DFT results

Calculations on rhombohedral YHfP₂ [R3̄m] with DFT-r2SCAN yield an interband imaginary permittivity ε″ at 3 eV of 11 and an interband imaginary permittivity ε″ at 5 eV of 9.8.
With DFT-r2SCAN, we obtain for monoclinic Y₆PdSe₃S₂ [C2/m] a mean Bader charge on yttrium atoms of 1.73 e, a mean Bader charge on palladium atoms of -2.23 e, a mean Bader charge on selenium atoms of -1.57 e and a mean Bader charge on sulfur atoms of -1.73 e.
Calculations on orthorhombic MnP [Pnma] with DFT-r2SCAN yield a bulk modulus B of 106 GPa. When MnP (Pnma) is measured, the bulk modulus is 116 GPa (MnP-type orthorhombic, high-pressure diffraction).
Calculations on hexagonal TiWRh₆ [P6̄m2] with DFT-r2SCAN yield an average imaginary part of the interband relative permittivity (800–2500 nm) of 39.
Calculations on triclinic C₁₃H₁₄O₆ [P1̄] with DFT-HSE06 yield a computed electronic band gap of 4.40 eV.
Calculations on hexagonal Sc₂ZrAl₆ [P6/mmm] with DFT-r2SCAN yield a shortest Al–Al distance of 2.56 Å, a nearest-neighbour bond length d(Sc–Al) of 3.02 Å and a nearest-neighbour bond length d(Zr–Al) of 3.02 Å.
Calculations on Cu3TiS4 [P-43m] with DFT-r2SCAN yield an EFG tensor eigenvalue Vzz for Cu of -0.78 ×10²¹ V/m², an EFG asymmetry parameter η at the Cu site of 0.00, a magnitude of CQ(Cu) of 4.13 MHz, a highest Cu NQR frequency of 2.07 MHz, an EFG tensor eigenvalue Vzz for Ti of 0.00 ×10²¹ V/m² and an EFG tensor eigenvalue Vzz for S of -3.30 ×10²¹ V/m².
With DFT-r2SCAN, we obtain for orthorhombic Y₅ScIr₆ [Cmmm] a colour parameter L* of 78, a color coordinate a* of 6, a CIELAB b* of 26 and a CIELAB chroma C* of 27.
Calculations on monoclinic Gd₂O₂(SO₄) [C2/c] with DFT-r2SCAN yield a conduction-band density-of-states effective mass of 35 m_e, a CB effective density of states at 300 K of 5.2e+21 cm^-3, an energy separation to the next conduction band of the same spin of 0.00 eV, a hole effective mass of 2.9 m_e, a mdh* of 13 m_e and a valence band effective density of states Nv at 300 K of 1.2e+21 cm^-3.
Calculations on orthorhombic Y₂Ru₂Al [Cmce] with DFT-r2SCAN yield a ρ × λ (worst axis) of 22.3 ×10⁻¹⁶ Ω m².
Calculations on SrAg2SnSe2S2 [C2] with r²SCAN+rVV10 shifted to the HSE06 gap yield a computed optical absorption onset relative to Eg of 1.25 eV, a photon energy hν at the 10 per micron onset of direct absorption of 2.74 eV, an absorption coefficient at 589 nm from direct transitions of 1.1 per μm and a photovoltaic efficiency limit of a 0.5 μm film from direct optical transitions of 7.9 %.
With r²SCAN+rVV10, we obtain for monoclinic IrSeI [C2/m] a computed electronic band gap of 0.95 eV.
With DFT-r2SCAN, we obtain for monoclinic Be₂Ge₂AsP₃ [C2] a magnitude of CQ(Ge) of 2.18 MHz, a highest Ge NQR frequency of 0.347 MHz, an EFG tensor eigenvalue Vzz for As of -21.5 ×10²¹ V/m², an EFG asymmetry parameter η at the As site of 0.60, a magnitude of CQ(As) of 161 MHz and a highest As NQR frequency of 85.5 MHz.
Calculations on orthorhombic Sr₂SnS₃F₂ [Pnma] with DFT-r2SCAN yield a n(F 2p) per atom summed over filled states of 5.8 and a centre of gravity of the occupied F 2p states with respect to the top of the valence band of -3.81 eV.
Calculations on CsZnPdF6 [Imma] with DFT-r2SCAN yield an effective mass of electrons along the crystallographic c axis of 3.1 m_e and an effective mass of electrons along the crystallographic a axis of 9.1 m_e.
Calculations on orthorhombic Ba₃Pt₄Sn₄ [Immm] with DFT-r2SCAN yield a Ba 5d PDOS at EF (states/eV/Ba atom) of 0.42, a Pt 5d PDOS at EF (states/eV/Pt atom) of 0.29, a Sn 5s PDOS at EF (states/eV/Sn atom) of 0.040 and a Sn 5p PDOS at EF (states/eV/Sn atom) of 0.62.
With DFT-r2SCAN, we obtain for V2FePt9 [P4/mmm] an average Bader volume per V atom of 9.1 Å³, an average Bader volume per Fe atom of 9.7 Å³ and an average Bader volume per Pt atom of 16.6 Å³.
With r²SCAN+rVV10, we obtain for Na3Pa2ZrTe6 [C2/m] an occupied Te 5s band center relative to the Fermi level of -11.68 eV, a n(Te 5p) per atom summed over filled states of 4.6 and an occupied Te 5p band center relative to the Fermi level of -3.32 eV.
Calculations on rhombohedral Ti₂Se₃ [R3̄] with DFT-r2SCAN yield an EFG tensor eigenvalue Vzz for Se of 3.00 ×10²¹ V/m² and an EFG asymmetry parameter η at the Se site of 0.40.
Calculations on monoclinic BaZnMnF₇ [P2₁/c] with r²SCAN+U yield a local magnetic moment on Mn of 3.25 Bohr magnetons.
With DFT-r2SCAN, we obtain for trigonal Sr₂ZnCoO₂S₂ [P3m1] a mean Bader charge on strontium atoms of 1.57 e, a mean Bader charge on zinc atoms of 1.03 e, a mean Bader charge on cobalt atoms of 0.99 e, a mean Bader charge on oxygen atoms of -1.39 e and a mean Bader charge on sulfur atoms of -1.18 e.
Calculations on V5Ge [Cmmm] with DFT-r2SCAN yield a formation energy from the elements of -0.17 eV per atom.
Calculations on orthorhombic LiLa₂ScS₅ [Cmc2₁] with DFT-r2SCAN yield a formation energy from the elements of -2.25 eV per atom.
Calculations on tetragonal HfTi₂Pt₉ [P4/mmm] with DFT-r2SCAN yield a Hf 5d PDOS at EF (states/eV/Hf atom) of 0.085, a Ti 3d PDOS at EF (states/eV/Ti atom) of 0.53 and a Pt 5d PDOS at EF (states/eV/Pt atom) of 0.055.
With r²SCAN+rVV10, we obtain for triclinic C₁₈H₂₈CoN₁₄O₂S₂ [P1̄] an opposite-spin valence band edge below the VBM of 0.46 eV and an E_CBM(opposite spin) − E_CBM of 1.54 eV.
Calculations on MgPt2 [C2/m] with DFT-r2SCAN yield a V/N of 15.4 Å³/atom.
With r²SCAN+rVV10, we obtain for monoclinic C₇H₅BF₂O₃ [P2₁/c] a ΔE(VB1–VB2) of 0.00 eV.
Calculations on orthorhombic La₂NCl₃ [Ibam] with DFT-r2SCAN yield a bulk modulus B of 46 GPa.
With DFT-r2SCAN, we obtain for RhRuO4 [P21/c] a stiffness coefficient c46 of -45.7 GPa.
With DFT-r2SCAN, we obtain for monoclinic Na₂ZrSeS₂ [C2/m] an EFG tensor eigenvalue Vzz for Zr of 1.01 ×10²¹ V/m², an EFG asymmetry parameter η at the Zr site of 0.22, a magnitude of CQ(Zr) of 4.29 MHz, a highest Zr NQR frequency of 1.27 MHz, an EFG tensor eigenvalue Vzz for Se of -4.62 ×10²¹ V/m² and an EFG asymmetry parameter η at the Se site of 0.05.
Calculations on triclinic C₁₈H₁₄N₂O₄ [P1̄] with r²SCAN+rVV10 yield a hole effective mass along a direction 4° from [111] of 2.7 m_e, a hole effective mass mh* at 21° from [100] of 12 m_e and a hole effective mass along a direction 18° from [011̄] of 26 m_e.
Calculations on ZnSn2O2(PO4)2 [Fdd2] with DFT-HSE06 yield a computed electronic band gap of 4.71 eV.